C2Cr3N2Ti (space group C2/m) was studied in PBEsol, where its density of states within about 0.2 eV of the Fermi level equals 0.448 states/eV per atom. Within r²SCAN+rVV10, C30H12O4 (space group P-1) is found to have a hole mass (harmonic mean over directions) of 1.940 m_e. Within PBEsol, CoNi4 (space group I4/m) (+4.5% shear deformation between [110] and [001]) is found to have a density of states within about 0.2 eV of the Fermi level of 1.322 states/eV per atom, a spin polarisation near the Fermi level of -74.77 %, a largest spin moment on one atom of 1.707 μB, an energy relative to the unstrained cell of 10.45 meV/atom and a shear stress of 7.187 GPa. Fe2La3O7 (space group I4/mmm) was studied in MACE-MPA-0 (machine-learned potential), where its volume equals 13.3 Å³/atom. MgVO2 (space group C2/m) was studied in PBEsol, where its volume equals 9.3 Å³/atom. Within GFN1-xTB (tight binding), C2Ge2Si3 (space group R3m) (P = 1.5 GPa) is found to have a volume of 16.2 Å³/atom. Within PBEsol, PdNi (space group Cmcm) (spins alternating (100) planes) is found to have a magnetic moment of 0.00 μB/atom. Ag2Co4TiW (space group P-4m2) was studied in MACE-MPA-0 (machine-learned potential) (remark: without LO-TO splitting), where its highest zone-center phonon equals 253 cm-1. Within PBEsol, ordered Hf0.25Zr0.75N (space group C2/m) (-1.5% uniaxial strain parallel to [100]) is found to have a volume of 11.6 Å³/atom. Ge2HfO8Si (space group P-1) (P-1 ordering, 50% unlike pairs) was studied in MACE-MPA-0 (machine-learned potential), where its bulk modulus equals 217 GPa. CoPtCu2Al4 (space group P4mm) was studied in PBEsol, where its lowest optical phonon at the zone centre (negative if imaginary) equals 66.47 cm⁻¹. Within PBEsol, HfSi6C3Ge4 (space group Cm) is found to have a mean distance from the Hf site to its 3 nearest neighbours of 2.713 Å. ordered Cd3BeSe2.5Te1.5 (space group P3m1) was studied in r²SCAN, where its calculated band gap equals 0.55 eV. Within PBEsol, SeSiSr3 (space group Imma) is found to have a calculated smallest direct gap of 0.458 eV. Within LDA, Co3SiU2 (space group P6_3/mmc) (biaxially strained by +3.6% in the (0001) plane, cell otherwise fixed) is found to have a magnetic moment of 0.11 μB/atom. Within HLE16, Al2Mg3O8Si (space group Cm) ((010) biaxial strain, ε = +1%) is found to have an electron effective mass of 0.45 m_e. Within r²SCAN+rVV10, As2B4InP3 (space group R3m) is found to have a formation energy of -0.09 eV/atom. In experiments on Na4O5U (I4/m), a = 7.549, c = 4.637 Å (300 K, powder X-ray diffraction). Within r²SCAN, Na4O5U (space group I4/m) is found to have a lattice constant a of 7.488 Å, a lattice constant c of 4.633 Å, a density of 5.241 g/cm³, a mean distance to the nearest neighbour of 2.175 Å, a shortest distance from O to its first shell of neighbours of 2.022 Å and a longest distance from O to its first shell of neighbours of 2.391 Å. Within MACE-MPA-0 (machine-learned potential), Mo5Cr (space group C2/m) (-1% uniaxial strain along [010]) is found to have an energy relative to the unstrained cell of 1.829 meV/atom and a uniaxial stress, positive in tension of -3.872 GPa. CaS3SrZn (space group Cmcm) was studied in HLE16, where its electron effective mass equals 0.60 m_e. Within PBEsol+DMFT, Nb4Re (space group I4/m) is found to have a largest lasting moment of a d shell in the paramagnet of 0.081 μB, a largest instantaneous moment of a d shell of 1.726 μB and a mass enhancement of the quasiparticles of 1.088. MoRh10V (space group Imm2) was studied in SevenNet-0 (machine-learned potential), where its formation energy equals -0.20 eV/atom. C14H30Cl2N4O8 (space group P1) (P = 3 GPa) was studied in r²SCAN+D3(BJ) (remark: doubtful: the cell isn't fully relaxed), where its calculated smallest direct gap equals 5.577 eV. CrF6Pb (space group R-3) was studied in MS-B86bl, where its magnetic moment equals 0.25 μB/atom. Within r²SCAN+rVV10, Sn2ZrS3Te3 (space group P3m1) (+1.6% uniaxial strain along [11-20]) is found to have a lattice constant a of 3.864 Å, a lattice constant c of 19.07 Å, a density of 5.381 g/cm³, a mean distance to the nearest neighbour of 2.731 Å, a shortest distance from Sn to its first shell of neighbours of 2.616 Å and a longest distance from Sn to its first shell of neighbours of 2.905 Å. NiPd2Sn4 (space group R-3m) was studied in r²SCAN, where its lattice constant a equals 4.210 Å, its lattice constant c equals 27.67 Å, its density equals 8.755 g/cm³ and its mean distance to the nearest neighbour equals 2.641 Å. C14H12F12I2N2 (space group P-1) (P = 6 GPa) was studied in r²SCAN+D3(BJ), where its calculated band gap equals 4.04 eV. In experiments on CrAl3 (phase not stated), the formation enthalpy is -12 kcal/mol, or -0.13 eV/atom (298 K). Within PBEsol, CrAl3 (space group I4/mmm) is found to have a formation energy of -0.14 eV/atom. Within HSE06, MoPdVW (space group I4mm) is found to have a calculated band gap of 0.00 eV. Au3HfNaTe4 (space group P-43m) ((001) biaxial strain, ε = +1.2%) was studied in TASK, where its calculated band gap equals 1.16 eV. Within r²SCAN, Ca3ZnO (space group Pm-3m) (+2% biaxial strain in the (110) plane) is found to have a volume of 22.8 Å³/atom. Within PBEsol, CaMnO2 (space group P4/mmm) (remark: not the ground state) is found to have a density of states within about 0.2 eV of the Fermi level of 0.292 states/eV per atom, a mean Fermi velocity of 2.669 10⁵ m/s, a spin polarisation near the Fermi level of -61.87 % and a largest spin moment on one atom of 3.026 μB.